DFT-HSE06 gives Ge3SiW2 (C2) (remark: doubtful: it includes the strain energy of another functional's geometry) a formation energy of 0.13 eV/atom.
r2SCAN+D3(BJ)-ATM predicts that CuS7SnY3 (P63) ((0001) biaxial strain, ε = +2%) has an average high-frequency dielectric constant of 7.026, a directionally averaged long-wavelength refractive index of 2.651 and an optical birefringence (extraordinary minus ordinary) of -0.015.
MGGAC gives Mn2NiPt9 (P-3m1) a density of states within about 0.4 eV of the Fermi energy of 0.733 states/eV per atom, a spin polarization near the Fermi level of -8.34 % and a largest local magnetic moment (spin contribution) of 4.058 μ_B.
DFT-HSE06 predicts that AgCuPbSiTe4 (I-4) has a theoretical direct band gap of 1.668 eV and a hole eff. mass (directional harmonic avg.) of 0.332 m_0.
DFT-r2SCAN gives rhombohedral BaO3Ti (P = 15 GPa) a bulk modulus of 244 GPa. Experimentally, BaO3Ti (rhombohedral perovskite, R3m) has a bulk modulus of 124 GPa (175 K, high-pressure neutron powder diffraction).
B1WC predicts that Al2AsInP2 (I-4m2) has a theoretical energy gap of 2.25 eV.
PET-OMat-S (machine-learned potential) predicts that AuClCs2 (Fm-3m) has a vL (polycrystal) of 1.954 km/s, a polycrystalline shear wave velocity of 1.082 km/s and a Debye temperature from elastic wave velocities of 104.9 K.
EAM (force field) gives Co2PdPt5 (I4/mmm) (uniaxial strain ∥ [001]: +2.4%, transverse dimensions constant) a uniaxial stress (tension positive) of 8.157 GPa.
PET-OMAD-S (machine-learned potential) predicts that NiRh3Si8 (Pm-3m) has a bulk modulus of 161 GPa.
HISS gives Ga2NP (P3m1) a theoretical direct band gap of 0.156 eV.
PBEsol+D3 predicts that Te (P3121) (+0.5% uniaxial strain along [0001]) (remark: doubtful: it relaxed to a cell whose proportions differ from the given one's by over 8%) has a lowest zone-center optical phonon frequency (negative if imaginary) of 81.85 cm⁻¹.
DFT-HSE06 gives Mg3HgTe4 (P-43m) (at 6 GPa) a theoretical direct band gap of 2.190 eV.